Calculated properties

At the PBEsol+D3 level, CdBeSe2 (space group I-42d, #122) shows a calculated lowest direct bandgap of 1.687 eV.
At the DFT-LDA level, CdSn3SSe3 (space group R3m, #160) (in the unit cell of Pb3CdSSe3) (remark: doubtful: a control may not isolate what it is meant to, or may not be quite as described) shows a calculated lowest direct bandgap of 0.621 eV.
At the OFR2 level, CH4 (space group C2/c, #15) (at 6 GPa) shows a calculated lowest direct bandgap of 8.302 eV.
In experiments on CuPS3 (P42/mnm) at ambient pressure, the band gap is 2.2 eV (298 K, UV-vis diffuse reflectance). According to HSE, CuPS3 (space group P4_2/mnm, #136) (at 6 GPa) has a calculated lowest direct bandgap of 2.304 eV.
At the DD-RSH-CAM level, ZnBeS2 (space group R3m, #160) (+0.8% biaxial strain parallel to (0001)) shows a calculated lowest direct bandgap of 5.062 eV.
According to LAK, BaSrBi2O2Te3 (space group Cm) has a calculated lowest direct bandgap of 1.595 eV.
At the r²SCANh level, Ga2S2Se (space group Imm2, #44) shows a calculated lowest direct bandgap of 1.861 eV.
According to HSEsol, Ca2Y2AgAuTe6 (space group Amm2) (+1% biaxial strain in the (001) plane) has a calculated lowest direct bandgap of 1.521 eV.